Ta₂WMoS₈ [Pmm2], neutral sulfur vacancy (next to 2 Mo and 1 Ta), 24-atom cell, μ_i = μ_i(pure element); MACE-MPA-0 (machine-learned potential) (remark: doubtful: it includes the strain energy of another functional's geometry); E_f: 2.26 eV
Mg₃SeTe₂ [Imm2], lithium substituting for magnesium (next to 1 Se and 3 Te), substituted fraction x = 1/15; DFT (PBEsol); unit cell dimension a: 4.308 Å; b lattice parameter: 13.36 Å; lattice parameter c: 6.357 Å; avg. dopant–NN distance (4 neighbors): 2.670 Å; volume change per atom: -0.984 %
B20 CoSi [P213], (001) surface, 6.6 Å film; DFT (PBE) (remark: doubtful: it includes the strain energy of another functional's geometry); surface energy γ: 1.86 J/m²
Rh, (311) film, about 11 Å thick, with Pt for the outermost Rh; DFT (PBE); calculated band gap E_g: 0.00 eV
ZrS₂ [P6₃/mmc]; PBE+D3(BJ); unit cell dimension a: 3.536 Å; lattice parameter c: 11.89 Å; ρ: 4.006 g cm⁻³; mean nearest-neighbour (NN) spacing: 2.572 Å; mean layer spacing: 5.945 Å [measured: ZrS2 (hexagonal, P-3m1): density = 3.87 g/cm³]
WNi(1 1 0) slab [P4/mmm], 9.3-Å-thick slab; PET-OMat-S (machine-learned potential); surface energy γ: 2.74 J/m²
LaMnSi(1 0 0) slab [P4/nmm], 10.0-Å-thick slab; revPBE; N(E) within ~0.2 eV of E_F: 0.796 states/eV per atom; spin polarization P close to the Fermi level: -20.78 %; largest local spin magnetic moment μ_spin: 2.174 μ_B
beta-GaSe, two-dimensional structure, 2-layer; PBE+D3; calculated band gap E_g: 1.52 eV [measured: GaSe (P63/mmc): band gap = 3.5 eV (film, doped, 1 layer, 77 K, scanning tunnelling spectroscopy)]
Hf₂ZrSe₆ [P3̄1m], two-dimensional structure, 2-layer; PBE+D3(BJ); ionization potential (IP): 5.46 eV
TaVN₂ [Amm2]; DFT (PBE); volume per atom: 9.9 Å³/atom
InScZnO₄ [R3m]; PET-MAD-S 1.6 (machine-learned potential); volume per atom: 12.6 Å³/atom
Mn₂CoNiAl₂Si₂ [P4̄m2]; DFT (PBEsol) (remark: doubtful: it includes the strain energy of another functional's geometry); ΔH_mix relative to MnCoAlSi (F4̄3m) and MnNiAlSi (F4̄3m): -23.50 meV per atom
MgO(0 0 1) slab, 10.4-Å-thick slab; HSE06@PBE; EA: 1.24 eV [measured: MgO (Fm-3m): electron affinity = 1 eV]
In₂AlN₃(1 0 0) slab [Cmc2₁], 10.2-Å-thick slab; HSE06@PBE; calculated minimum vertical band gap: 1.929 eV
InAl₂As₂Sb [Imm2], neutral arsenic vacancy (next to 2 Al and 2 In), 30-atom supercell; DFT (PBEsol) (remark: doubtful); total spin moment per cell: 0.204 μ_B; largest local spin magnetic moment μ_spin: 0.015 μ_B
AlGaIn2O6 [R3]; r²SCANh (remark: doubtful: it includes the strain energy of another functional's geometry); ΔH_mix relative to AlInO₃ (R3c) and GaInO₃ (R3c): 3.547 meV per atom
Zr₄CuHg [P4/mmm]; DFT (PBE); unit cell dimension a: 3.205 Å; lattice parameter c: 12.25 Å; ρ: 8.306 g cm⁻³; mean nearest-neighbour (NN) spacing: 3.001 Å; smallest interatomic separation: 2.854 Å
rutile OsO₂, bismuth substituting for osmium, substituted fraction x = 1/8; DFT (PBEsol); unit cell dimension a: 4.548 Å; lattice parameter c: 3.243 Å; avg. dopant–NN distance (6 neighbors): 2.217 Å; volume change per atom: 5.069 %
Ta₂Nb₂AsP₃ [C2], hafnium substituting for niobium (site 1 of 2), with 25% hafnium; r2SCAN meta-GGA (remark: doubtful); N(E) within ~0.4 eV of E_F: 0.282 states/eV per atom
L12-ordered CuAu₃(1 1 1) slab, 6.9-Å-thick slab; MACE-MPA-0 (machine-learned potential); surface energy γ: 0.73 J/m²
BiSb₃S₂Te₄(0 1 0) slab [Cm], 6.3-Å-thick slab; DFT (PBE); EA: 4.51 eV
HgZn4S3Se2 [Cm], neutral Se-on-S antisite (site 3 of 3), 30-atom cell, from the pure elements; DFT (PBEsol); E_f: 0.28 eV
Y₉ScIn₂N₁₂ [C2/m]; DFT (PBE); volume per atom: 14.2 Å³/atom
NbSeSBr2 [Cm]; PET-OMAD-S+D3(BJ) (machine-learned potential); formation energy: -1.00 eV/atom
CsBr [I4/mmm], sulfur substituting for bromine, -1.5% biaxial strain in the (001) plane, 1/16 doping; DFT (PBE) (remark: doubtful); largest local spin magnetic moment μ_spin: 0.437 μ_B
SnCSi₂₂ [P1]; DFT (PBE) (remark: doubtful: it includes the strain energy of another functional's geometry); formation energy: 0.08 eV/atom
Ga₆P₃Sb₂As [P1], neutral phosphorus-on-gallium antisite (site 2 of 3), 48-atom cell, μ_i = μ_i(pure element); MACE-MPA-0 (machine-learned potential); E_f: 1.76 eV
GeCSi6 [Cm], (010) surface, 9.3 Å film; DFT (PBE); N(E) within ~0.2 eV of E_F: 0.251 states/eV per atom
Nb₃CN₂ [P6̄m2]; DFT (PBEsol); unit cell dimension a: 2.964 Å; lattice parameter c: 8.538 Å
KBrF₆(112̄0) slab [R3̄], 3.8-Å-thick slab; DFT (PBEsol); mean nearest-neighbour (NN) spacing: 1.987 Å; z_max − z_min of the slab's atomic positions: 2.619 Å; smallest interatomic separation: 1.880 Å
HfSnO₄(1 0 0) slab [Cmmm], 13.6-Å-thick slab; DFT (PBE); ionization potential (IP): 7.46 eV
B1 NaBr(0 0 1) slab, 5.9-Å-thick slab; DFT (PBEsol); ionization potential (IP): 6.53 eV